Formula; Space group; Case; expt.; Theory; Remark; Result
monoclinic Si8C7Ge; Pm, No. 6; uniaxial strain ∥ [001]: -2.4%; -; PET-OMAD-S (machine-learned potential); -; volume 11 Å³/atom
rhodochrosite (MnCO3); R-3c, No. 167; FM state; -; PBE+U; -; net moment 1.0 μB/atom
trigonal InBP2; P3m1, No. 156; -; -; DFT (PBEsol); doubtful; energy of formation 0.1 eV/atom
luzonite-type Al0.25Ga0.75As; -; -; -; vdW-DF-C09; -; lowest optical phonon at the zone centre (negative if imaginary) 67.35 cm⁻¹
cubic SrSnO3; Pm-3m; -; -; DFT-LDA; -; "Poisson's ratio (Hill average) 0.256; longitudinal speed of sound in a polycrystal 6.864 km/s; transverse speed of sound in a polycrystal 3.933 km/s; elastic Debye temperature 554.7 K"
hexagonal MoN; P63/mmc, No. 194; -; MoN (phase not stated): formation enthalpy = -17 kcal/mol; DFT (PBE); doubtful: it includes the strain energy of another functional's geometry; energy of formation -0.4 eV/atom
BaPbZr2O6; Pmm2; +2% biaxial strain in the (001) plane; -; r2SCAN meta-GGA; doubtful; hole mass (harmonic mean over directions) 1.682 m_e
trigonal NbSi3C3Sn; P3m1, No. 156; -; -; DFT-LDA; doubtful: it includes the strain energy of another functional's geometry; energy of formation 0.1 eV/atom
trigonal CdMgPI; P3m1, No. 156; +0.5% equibiaxial strain in (0001); -; PBE+D3(BJ); -; lowest optical phonon at the zone centre (negative if imaginary) 33.36 cm⁻¹
monoclinic ordered PdNiSi0.5Ge1.5; Pm, No. 6; -; -; AM05; -; density of states within about 0.2 eV of the Fermi level 0.361 states/eV per atom
trigonal ordered GaTe0.5Se0.5; P3m1, No. 156; -; -; rev-vdW-DF2; doubtful: the gap is so narrow that the bands may be inverted; hole mass (harmonic mean over directions) 0.095 m_e
rhombohedral In2Sc5YN8; R3m, No. 160; uniaxial strain ∥ [11-20]: +1.5%; -; r2SCAN meta-GGA; doubtful; mean electron mass 0.53 m_e
hexagonal CoCu2Se3; P-6m2, No. 187; -; -; DFT (PBE); -; "lattice constant a 3.985 Å; lattice constant c 17.53 Å; density 5.827 g/cm³; mean distance to the nearest neighbour 2.361 Å"
L12 AuAg3; Pm-3m, No. 221; -; -; DFT (PBEsol); -; lowest optical phonon at the zone centre (negative if imaginary) 104.6 cm⁻¹
baddeleyite-type TiO2; -; -; volume = 8.68 Å³/atom (diffraction); SevenNet-0 (machine-learned potential); -; volume 10 Å³/atom
ZrTi2Zn2Sn2; Fmmm; -3% biaxial strain in the (010) plane, other dimensions held; -; DFT-LDA; doubtful: the average over energy may be far from the value at the Fermi level itself, and can even change the other way; density of states within about 0.2 eV of the Fermi level 0.664 states/eV per atom
orthorhombic AlGa2P3; Imm2, No. 44; -; -; DFT (PBE); without LO-TO splitting; top optical phonon 424 cm-1
In3AlP3As; P3m1; -; -; HSE06 hybrid DFT; -; calculated band gap 1.4 eV
MgZn3O4; P3m1; +2.4% biaxial strain in the (11-20) plane, other dimensions held; -; PET-OMat-S (machine-learned potential); -; "energy relative to the unstrained cell 11.78 meV/atom; mean in-plane stress, positive in tension 6.130 GPa"
trigonal Ge2As2Te5; P-3m1, No. 164; -1.6% equibiaxial strain in (0001); -; rev-vdW-DF2; doubtful: the gap is so narrow that the bands may be inverted; mean electron mass 0.14 m_e
trigonal ordered Mg0.5Hg0.5Se; P3m1, No. 156; uniaxial strain ∥ [1-100]: -0.75%; -; GW (G0W0@PBE); -; calculated band gap 0.8 eV
L12 Ga3Sc; Pm-3m, No. 221; -; -; MACE-MPA-0 (machine-learned potential); -; "shear modulus (Hill average) 43.19 GPa; Young's modulus (Hill average) 110.7 GPa; elastic constant C11 134.5 GPa; elastic constant C12 59.24 GPa; elastic constant C44 47.35 GPa; Poisson's ratio (Hill average) 0.281"
Al2GaN3; P3m1; -; Al2GaN3 (alloy, P63mc): refractive index = 2.211 (film, along c, prism coupling at 632.8 nm); DFT (PBEsol); -; "lowest optical phonon at the zone centre (negative if imaginary) 90.87 cm⁻¹; mean electronic relative permittivity 4.965; long-wavelength refractive index (mean over directions) 2.228; birefringence (extraordinary less ordinary index) 0.042"
monoclinic Al2Ga2N3Sb; Pm, No. 6; -; -; DFT (PBEsol); -; volume 15 Å³/atom
WPtSe2Te2; P3m1; -; -; LDA+SOC; doubtful: it includes the strain energy of another functional's geometry; energy of formation -0.1 eV/atom
monoclinic ScYSi2O7; C2, No. 5; +2.4% equibiaxial strain in (001); -; DFT (PBEsol); -; volume 12 Å³/atom
PbCl2; -; two-dimensional (2D) nanosheet, uniaxial ε = +0.5% along the shortest lattice translation; -; RPBE; -; electron affinity 4.2 eV
β-Sn3N4; -; -; -; r2SCAN meta-GGA; without LO-TO splitting; top optical phonon 777 cm-1
trigonal MoVSe3Te; P3m1, No. 156; lattice parameters set to WMoSe3Te values; -; PBE+D3(BJ); -; "density of states within about 0.4 eV of the Fermi level 0.338 states/eV per atom; spin polarisation near the Fermi level -24.81 %; largest spin moment on one atom 0.886 μB"
Pb2SnS2Se; Imm2; +3% biaxial strain in the (001) plane; -; MACE-MPA-0 (machine-learned potential); -; volume 29 Å³/atom
CdHgAsCl; P3m1; at 0.5 GPa; -; PET-OMat-S (machine-learned potential); -; volume 31 Å³/atom
hexagonal MoNbN2; P-6m2, No. 187; at 15 GPa; -; WC; -; density of states within about 0.2 eV of the Fermi level 0.357 states/eV per atom